DFT results

Within DFT (LDA), the (001) tetragonal Ti2NbN3 surface in I4/mmm, No. 139 (19.2 Å slab) is found to have a specific surface energy of 1.79 J/m2.

Within RPBE, beta-Sn is found to have a density of electronic states g(E) within roughly 0.2 eV on either side of the Fermi level of 0.459 states/eV per atom and a Fermi velocity averaged over the Fermi surface of 13.12 10⁵ m/s.

A (100)-oriented slab of MgZnF4 (~13 Å slab cut parallel to the {110} planes of the tetragonal parent structure) was studied in DFT-PBE, where its ionization energy equals 9.00 eV.

Within DFT (LDA), the (010) orthorhombic Rh2SiGe surface in Pmc2_1, No. 26 (12.9 Å slab) (remark: doubtful: it includes the strain energy of another functional's geometry) is found to have a specific surface energy of 2.56 J/m2.

Within PET-MAD-S 1.6 (machine-learned potential), tetragonal Ba4BiSb in I4mm, No. 107 is found to have a bulk elastic modulus of 25 GPa.

Within PBEsol+D3(BJ), tetragonal Li2Zn2SbP in P-4m2, No. 115 is found to have an energy of mixing ΔE_mix (reference states: LiZnP and LiZnSb, both in space group F-43m) of 36.98 meV/atom.

the (110) full-Heusler VMn2Al surface (8.1 Å slab) was studied in DFT-PBEsol (remark: doubtful), where its workfunction equals 4.86 eV.

W2Mo2Se3Te5 in P3m1 was studied in rev-vdW-DF2, where its lattice parameter along the a axis equals 3.444 angstrom and its cell length c equals 27.42 angstrom.

Within DFT-PBE, the (110) tetragonal NiIr surface in P4/mmm, No. 123 (7.5 Å slab) is found to have a density of electronic states g(E) within roughly 0.2 eV on either side of the Fermi level of 1.758 states/eV per atom.

A substitutional Hf impurity at the Ta site (Hf_Ta) (next to 4 Nb and 4 Ta) in tetragonal TaNb in P4/nmm, No. 129 (doped with 12.5% hafnium) was studied in DFT-PBE, where its lattice parameter along the a axis equals 3.324 angstrom, its cell length c equals 13.32 angstrom, its average of the 8 shortest interatomic distances from the doping site equals 2.925 angstrom and its volumetric strain based on volume per atom equals 1.134 %.

Ge3Sn3N8 in Pm was studied in MACE-MPA-0 (machine-learned potential), where its bulk elastic modulus equals 146 GPa.

Within DFT-PBE, the (110) tetragonal TiIn surface in P4/mmm, No. 123 (4.2 Å slab) is found to have a workfunction of 4.07 eV.

Within DFT-HSE06, the (110) chalcopyrite ZnSnSb2 surface (4.5 Å slab) is found to have a calculated min. direct gap of 1.320 eV. Experiment gives bulk ZnSnSb2 (chalcopyrite, I-42d) a band gap of 0.4 eV (298 K).

Within DFT-PBE, zinc-blende GaAs in F-43m (remark: doubtful) is found to have a Voigt-Reuss-Hill Poisson ratio ν_VRH of 0.226 and a longitudinal wave speed c_L in a polycrystal of 4.730 km/s. As measured, it has a Poisson's ratio of 0.24 and a longitudinal speed of sound of 5.24 km/s.

Within DFT-PBEsol, the (100) CrB-type CaSi surface in Cmcm, No. 63 (11.2 Å slab) is found to have a mean distance to the closest neighbouring atom of 2.726 angstrom, a film thickness t from the outermost nuclear positions of 9.022 angstrom and a shortest nearest-neighbor distance of 2.356 angstrom.

Within HSE06@PBE, a sheet of orthorhombic GeS in Pnma (1 layer) is found to have an electron affinity χ of 3.02 eV. When GeS (Pnma) is measured, the electron affinity is 4.11 eV (photoemission ionisation energy minus band gap).

Au substituting for Co in HfCoPt6 in P4/mmm (1 in 4) was studied in DFT-PBEsol, where its lattice parameter along the a axis equals 3.934 angstrom, its cell length c equals 7.842 angstrom, its average of the 12 shortest interatomic distances from the doping site equals 2.798 angstrom and its volumetric strain based on volume per atom equals 1.157 %.

monoclinic ZnSnO3 in C2/m, No. 12 was studied in PBE+D3(BJ) (remark: doubtful: it includes the strain energy of another functional's geometry), where its E_f equals -1.54 eV per atom.

A 2D sheet of rhombohedral NiClI in R3m, No. 160 (3L) was studied in DFT-HSE06 (remark: doubtful: the run may have ended in a false, metastable or unconverged electronic or spin state), where its maximum local spin moment equals 1.557 μ_B.

the (100) FeB-type TiSi surface (12.9 Å slab) was studied in DFT-PBE, where its workfunction equals 2.89 eV.

Neutral Cd on the Te site (Cd_Te) in monoclinic Cd4S2SeTe in Pm, No. 6 (cell size N_atoms = 32) was studied in SCAN, where its calculated maximum bandgap in the neighbourhood of the Fermi energy equals 0.656 eV and its calculated energy gap between occupied and unoccupied states equals 0.401 eV.

The (111) surface of Mo in Im-3m (7.2 Å film) was studied in MACE-MPA-0 (machine-learned potential), where its specific surface energy equals 3.25 J/m2. In experiments on Mo (Im-3m), the mean surface energy is 1.96 J/m² (solid-vapor, at the melting point).

the (001) rutile MgF2 surface (13.7 Å slab) was studied in DFT-PBE (remark: doubtful: it includes the strain energy of another functional's geometry), where its specific surface energy equals 0.93 J/m2.

Within DFT-PBEsol, monoclinic Cr5Te3S5 in Cm, No. 8 is found to have an E_f of -0.45 eV per atom.